Computed values

berlinite (aluminium phosphate)
functional: DFT-PBEsol
lattice constant a: 4.987 Å
lattice constant c: 11.03 Å
density: 2.557 g/cm³
mean distance to the nearest neighbour: 1.570 Å
shortest distance from Al to another atom: 1.743 Å
measured: a = 4.927, c = 10.918 Å (α-quartz structure, 173 K, diffraction), density = 2.56 g/cm³ (berlinite)

BaMnSb2 [I4/mmm]
functional: DFT-PBEsol
lattice constant a: 4.377 Å
lattice constant c: 24.02 Å
density: 6.290 g/cm³
mean distance to the nearest neighbour: 2.997 Å
measured: a = 4.53, c = 24.34 Å (diffraction)

TiSn₂Se₆ [C2/m, monoclinic]
functional: PBE+D3(BJ)
lattice constant a: 13.41 Å
lattice constant b: 3.733 Å
lattice constant c: 8.766 Å
density: 5.854 g/cm³
mean distance to the nearest neighbour: 2.638 Å
β of the conventional cell: 101.1 °

Li4NbO4 [I4/m], at 16 GPa
functional: DFT-PBEsol
lattice constant a: 7.246 Å
lattice constant c: 3.116 Å
density: 3.748 g/cm³
mean distance to the nearest neighbour: 1.811 Å
shortest distance from O to its first shell of neighbours: 1.798 Å
longest distance from O to its first shell of neighbours: 1.984 Å

CaBe2Ge2 [P4/nmm]
functional: DFT-r2SCAN
lattice constant a: 4.009 Å
lattice constant c: 9.861 Å
density: 4.261 g/cm³
mean distance to the nearest neighbour: 2.486 Å
measured: a = 4.02, c = 9.92 Å (diffraction), density = 4.21 g/cm³ (CaBe2Ge2 type, X-ray diffraction)

SnSi4C5 [P3m1], at 3 GPa
functional: DFT-PBE
lattice constant a: 3.176 Å
lattice constant c: 13.07 Å
density: 4.231 g/cm³
mean distance to the nearest neighbour: 1.900 Å
shortest distance from Si to its first shell of neighbours: 1.847 Å
longest distance from Si to its first shell of neighbours: 1.935 Å

Ti₂TaNi₂PdGe₃ [Amm2, orthorhombic]
functional: DFT-PBEsol
lattice constant a: 3.709 Å
lattice constant b: 10.73 Å
lattice constant c: 6.424 Å
density: 9.332 g/cm³
mean distance to the nearest neighbour: 2.452 Å
shortest distance from Ta to its first shell of neighbours: 2.579 Å